Calculated properties

A sheet of InS (+4.5% uniaxial strain along a shortest lattice vector, other dimensions held) was studied in DFT (LDA), where its theoretical band gap equals 1.37 eV. Within DFT-HSE06, ZrTiO4 (Pc) (on the lattice of HfZrO4) is found to have a theoretical band gap of 4.38 eV. As measured, unstrained ZrTiO4 (alloy, Pbcn) has a band gap of 3.65 eV (diffuse reflectance at room temperature). GeMoO₅ (#31) was studied in DFT (LDA), where its theoretical band gap equals 0.00 eV. ordered AlP₀.₅As₀.₅ (#160) (biaxial ε_∥ = -1%, (0001) plane) was studied in HSE06@PBE, where its theoretical band gap equals 1.96 eV. A two-dimensional structure of ordered WS₀.₅Se₁.₅ (-0.8% in-plane uniaxial strain perpendicular to the shortest lattice vector) was studied in HSE06@PBE, where its theoretical band gap equals 2.10 eV. Within MS2, ScAl₃C₃ (#194) (biaxial ε_∥ = +2.25%, (0001) plane) (remark: doubtful: the gap is so narrow that the bands may be crossed or inverted) is found to have a theoretical band gap of 0.12 eV. Within DFT-PBEsol, K₂TaNbO₆ (#123) (+2.4% uniaxial deformation along [001], cell otherwise fixed) is found to have a theoretical band gap of 1.43 eV. Experimentally, unstrained KTa0.5Nb0.5O3 (alloy) has a band gap of 3.6 eV. GaAl₂As₃ (#156) (biaxial ε_∥ = +1.2%, (0001) plane) was studied in DFT-HSE06, where its theoretical band gap equals 1.70 eV. Within DFT-PBEsol, TaVNb₂O₁₀ (#8) (5 GPa) is found to have a theoretical band gap of 1.24 eV. Within PBE+D3(BJ), HfTi₂S₅Se (#156) (in the HfZr₂S₅Se lattice) (remark: doubtful: the gap is so narrow that the bands may be crossed or inverted) is found to have a theoretical band gap of 0.10 eV. Within PBE+D3(BJ), Ga₄N₂PAs (#44) is found to have a theoretical band gap of 0.00 eV. Within DFT-PBEsol, BaCaSn₂O₆ (#225) is found to have a theoretical band gap of 0.75 eV. BaPbO₂S (#123) (10 GPa) was studied in DFT-PBE, where its theoretical band gap equals 0.00 eV. Sn₄GeSiO₈ (#156) was studied in PW91, where its theoretical band gap equals 1.41 eV. ordered HfSi₀.₅Ge₀.₅ (#47) was studied in DFT-r2SCAN, where its theoretical band gap equals 0.00 eV. Within DFT-HSE06, rock-salt cadmium(II) sulfide (#225) is found to have a theoretical band gap of 1.24 eV. Experiment gives CdS (P63mc) a band gap of 2.4 eV (295 K). anhydrous sodium sulfate-V was studied in DFT-HSE06, where its theoretical band gap equals 7.00 eV. Within DFT-PBEsol, LiNbS₂ (#187) (biaxial ε_∥ = -0.5%, (0001) plane) is found to have a theoretical band gap of 0.00 eV. Li4SiO4 (P-1) was studied in SCAN, where its theoretical band gap equals 5.46 eV. CdSc2S4 (C2) was studied in DFT-HSE06, where its theoretical band gap equals 3.35 eV. When CdSc2S4 (spinel, Fd-3m) is measured, the optical gap is 2.3 eV (optical absorption). Within LDA (VWN), PbZnTe₂ (#140) is found to have a theoretical band gap of 0.00 eV. Within HSE06@PBE, CsKAgInCl₆ (#129) is found to have a theoretical band gap of 2.23 eV. ordered GeS₀.₂₅Se₀.₇₅ (#6) (-2.4% equibiaxial strain in (001), other strain components zero) was studied in HSE06@PBE, where its theoretical band gap equals 0.81 eV. Measurements on GeS0.25Se0.75 (alloy, Pnma) find a band gap of 1.27 eV (nanostructure, diffuse reflectance). wurtzite aluminium phosphide (#186) was studied in PBE+D3(BJ), where its theoretical band gap equals 2.07 eV. Measurements on AlP (F-43m) find a band gap of 2.5 eV (4 K, excitonic edge of the indirect gap). Within DFT-HSE06, FeSi-type RuGe (remark: doubtful: the step to a band edge, which was taken from another method's bands, may not hold here) is found to have a theoretical band gap of 0.56 eV. Experimentally, it has a band gap of 0.15 eV (B20 cubic, ceramic, electrical resistivity). Within DFT-HSE06, a two-dimensional structure of Sn₂TiS₆ is found to have a theoretical band gap of 1.43 eV. Within HSE06@PBE, lead zirconium oxide (PbZrO₃) (#38) (biaxial ε_∥ = -0.8%, (001) plane) is found to have a theoretical band gap of 3.66 eV. sodium metastannate (Na₂SnO₃) (#63) was studied in HSE06@PBE, where its theoretical band gap equals 3.66 eV. In experiments on Na2SnO3 (C2/c), the band gap is 4.2 eV (powder, diffuse reflectance at room temperature). Within DFT-HSE06, CdCl2 (Pnnm) is found to have a theoretical band gap of 4.16 eV. As measured, CdCl2 (R-3m) has a band gap of 6.4 eV (single crystal, near-normal-incidence reflectance). Cs3RbCl4 (Cmmm) (Cmmm order with 42% unlike pairs) was studied in HSE06@PBE, where its theoretical band gap equals 6.21 eV. Hg₂Zn₄Se₃Te₃ (#156) ([112̄0], [0001] shear strain component = +2.25%) was studied in PBE+D3(BJ), where its theoretical band gap equals 0.00 eV. Within DFT-HSE06, SrCaTi2O6 (Fm-3m) is found to have a theoretical band gap of 3.37 eV.